DFT results

DFT-HSE06 run on CdZn3S4 (space group Cm) finished: calculated widest gap near the Fermi level = 2.873 eV, calculated gap between filled and empty levels = 2.873 eV; vs measured: Cd0.25Zn0.75S (alloy, P63mc): band gap 3.2 eV (film, optical absorption)
MACE-MPA-0 (machine-learned potential) run on Mg2Pb2SnS5 (space group No. 166) (remark: without LO-TO splitting) finished: highest zone-center phonon = 329 cm⁻¹